Computed values

At the PBE+D3(BJ) level, monoclinic ordered WS1.5Se0.5 [Cm, #8] (pressurized to 3 GPa) shows a longest distance from W to its first shell of neighbours of 2.520 Å and a change in volume of -4.712 %.
According to DFT (LDA), 6H-CdI2 [P-3m1, #164] has a volume of 32 Å³ per atom. Measurements on CdI2 (P3m1) find a volume of 35.45 Å³/atom (diffraction).
At the hybrid DFT (HSE06) level, tetragonal ordered In0.25Sc0.75N [P4/mmm, #123] shows a calculated smallest direct gap of 1.383 eV.
According to SevenNet-l3i5 (machine-learned potential), rhombohedral CuAlO2 [R3m, #160] has a lowest optical phonon at the zone centre (negative if imaginary) of 96.97 cm⁻¹.
According to vdW-DF-cx, tetragonal BHfN2Cl [I-4m2, #119] has a volume of 13 Å³ per atom.
According to PET-MAD-S 1.6 (machine-learned potential), MgCd5S3Se3 [P3m1] has a volume of 27 Å³ per atom.
At the DFT (PBEsol) level, Ru5Cu2Al7 [P4/mmm] (+0.8% biaxial strain in the (001) plane) shows a volume of 13 Å³ per atom.
According to DFT (PBEsol), ReMnAl2Sn2 [P-4m2] has an energy of formation of 0.0 eV per atom.
According to DFT (PBE), tetragonal Li2CrTe2 [P-4m2, #115] has a calculated band gap of 0.0 eV.
At the DFT (PBEsol) level, ZrPtSi [Pnma] (+2.25% biaxial strain in the (001) plane) shows an energy relative to the unstrained cell of 17.38 meV/atom and a mean in-plane stress, positive in tension of 7.457 GPa.
At the DFT (LDA) level, RuNb3O8 [Immm] shows a density of states within about 0.4 eV of the Fermi level of 0.270 states/eV per atom, a shear modulus (Hill average) of 94.25 GPa, a Young's modulus (Hill average) of 253.2 GPa, a Poisson's ratio (Hill average) of 0.343, a longitudinal speed of sound in a polycrystal of 7.914 km/s and a transverse speed of sound in a polycrystal of 3.868 km/s.
According to DFT (PBE), trigonal SrZnSe2 [P3m1, #156] (pressurized to 0.5 GPa) has a volume of 32 Å³ per atom.
At the DFT (PBEsol) level, orthorhombic NbMo3 [Cmmm, #65] (uniaxial strain ∥ [010]: -2%) shows a density of states within about 0.2 eV of the Fermi level of 0.514 states/eV per atom, a mean Fermi velocity of 7.128 10⁵ m/s, an energy relative to the unstrained cell of 5.979 meV/atom and a uniaxial stress, positive in tension of -6.022 GPa.
According to DFT (PBEsol), Cs2CuPBr6 [P4/mmm] has a density of states within about 0.2 eV of the Fermi level of 0.166 states/eV per atom.
At the DFT (PBE) level, wurtzite HgTe (+2.4% biaxial (11-20) strain at constant perpendicular cell length) shows a lowest optical phonon at the zone centre (negative if imaginary) of 21.28 cm⁻¹.
At the GLLB-SC level, monoclinic ordered Ge0.5Si0.5O2 [C2, #5] shows a calculated band gap of 7.9 eV.
At the DFT (PBE) level, rutile GeO2 (+0.75% biaxial strain parallel to (001)) shows a lattice constant a of 4.520 Å, a lattice constant c of 2.895 Å, a density of 5.875 g/cm³, a mean distance to the nearest neighbour of 1.899 Å, a shortest distance from Ge to its first shell of neighbours of 1.899 Å and a longest distance from Ge to its first shell of neighbours of 1.967 Å. In the lab, unstrained GeO2 (rutile, P42/mnm) shows a = 4.403, c = 2.866 Å. In the lab, unstrained GeO2 (tetragonal, P42/mnm) shows a density of 6.24 g/cm³.
At the DFT (PBE) level, cubic LaIn3 [Pm-3m, #221] shows a lowest optical phonon at the zone centre (negative if imaginary) of 69.48 cm⁻¹.
According to BLYP, tetragonal Li4Na2HgPb [P4/mmm, #123] (-0.8% biaxial strain parallel to (001)) has a volume of 21 Å³ per atom.
According to SevenNet-0 (machine-learned potential), TiRuIr2O8 [Cmm2] has an energy of formation of -1.4 eV per atom.
According to DFT (PBEsol), alpha-GeTe (remark: without LO-TO splitting) has a top optical phonon of 123 cm⁻¹. Experiment gives it a highest zone-centre phonon of 122 cm⁻¹ (rhombohedral, A1 mode, Raman).
According to DFT (r2SCAN), orthorhombic RhCu2Al3 [Fmm2, #42] (pressurized to 5 GPa) has a density of states within about 0.2 eV of the Fermi level of 0.330 states/eV per atom.
According to MACE-MPA-0 (machine-learned potential), tetragonal Ti3Ta2Ru4Cu [P4mm, #99] has an energy of formation of -0.5 eV per atom.
At the rev-vdW-DF2 level, monoclinic ordered Sn0.25Ge0.75Se [Pm, #6] (-3% biaxial strain parallel to (001)) shows a longest distance from Sn to its first shell of neighbours of 2.825 Å and a strain normal to the (001) plane of 1.447 %.